Compound & Space group & lab value & Theory & Remark & Result \\
\hline
NdAlGe & I4_1md & - & DFT-LDA & - & E_f -0.7 eV atom⁻¹ \\
corundum-type divanadium trioxide & - & formation enthalpy = -1219 kJ/mol (298 K) & BLYP & - & E_f -2.4 eV atom⁻¹ \\
Mn3B4 & Immm & - & MS2 & - & magnetic moment 0.9 μ_B/atom \\
manganese(II) metasilicate & P2_1/c & - & revTPSS & - & spin magnetic moment μ_S on the manganese atom 4.11 μ_B \\
cubic stannous telluride & - & formation enthalpy = -60.7 kJ/mol, or -0.315 eV/atom (298 K) & HSE06+D3 & - & E_f -0.3 eV atom⁻¹ \\
Mn2Al3Si3O11(OH)3 & P21/m & - & r2SCANh & in its own antiferromagnetic order & magnetic moment 0.0 μ_B/atom \\
CdI2-type germanium(II) iodide & P-3m1 & a = 4.245 Å (CdI2 type) & revPBE+D3 & - & a-axis lattice constant 4.189 Å; lattice constant c 6.789 Å \\
L12 PdCu3 & - & volume = 12.56 Å³/atom (diffraction) & DFT (r2SCAN) & - & volume 12 Å3/atom \\